Calculated properties

Ag3Ca3PAs2 [P-6, #174] | PET-OMat-S (machine-learned potential) | volume: 21.3 Å³/atom
Ga6N5P [P-6m2] | PBE+D3 (remark: doubtful: the gap is so narrow that the bands may be inverted) | direction-averaged hole mass mh (harmonic mean): 0.308 m0
copper gallium oxide (CuGaO2) [Cmc2_1, #36], under 2.5 GPa pressure | PBE (remark: doubtful) | DOS near EF (about ±0.2 eV): 0.101 states/eV per atom
YSc4AlN6 [Cm] | PET-OMat-S (machine-learned potential) | volume: 11.7 Å³/atom
iridium cobalt silicide (IrCo7Si4) [Pmm2, #25] | PET-OMat-S (machine-learned potential) (remark: without LO-TO splitting) | top zone-centre optical mode: 433 cm-1
Ta2CN [P3m1] | LDA | DOS near EF (about ±0.2 eV): 0.592 states/eV per atom
CoPdCu [P-3m1] | LDA (VWN) | DOS near EF (about ±0.2 eV): 0.954 states/eV per atom | spin polarization near EF: -61.64 % | maximum site-projected spin moment: 1.702 Bohr magnetons
CoNi2Al3 intermetallic [P2/m, #10] | EAM (force field) | incompressibility: 156 GPa
Al2AsP [P-4m2], on the lattice of Ga2AsP | PBE (remark: without LO-TO splitting) | top zone-centre optical mode: 400 cm-1
beta-PtTi, under 6 GPa pressure | PW91+SOC | volume: 15.6 Å³/atom; vs lab value: PtTi (Pm-3m) at ambient pressure: volume = 16.26 Å³/atom (diffraction)
Mn2SSe [P-6m2, #187], under 5 GPa pressure | PBEsol | average vF: 2.386 10⁵ m/s | maximum site-projected spin moment: 2.808 Bohr magnetons
Mg3SSe2 [P-6m2, #187] | PBE | volume: 20.1 Å³/atom